First-principles data

HSE06 run on LiBaP (P-62m), +2.4% biaxial strain in the (0001) plane finished: calculated E_g = 1.34 eV
MACE-MPA-0+D3(BJ) (machine-learned potential) run on Cs2Zn3N2Se (P6/mmm) (remark: without LO-TO splitting) finished: maximum zone-center phonon frequency (no LO-TO splitting) = 724 1/cm
PBE run on Ti7NiSi8 (Pm), -0.75% biaxial strain in the (001) plane finished: volume = 14.6 A^3/atom
GFN1-xTB (tight binding) run on rutile TiO2 (P42/mnm) finished: volume = 9.3 A^3/atom [lab value: volume 10.40 Å³/atom (diffraction)]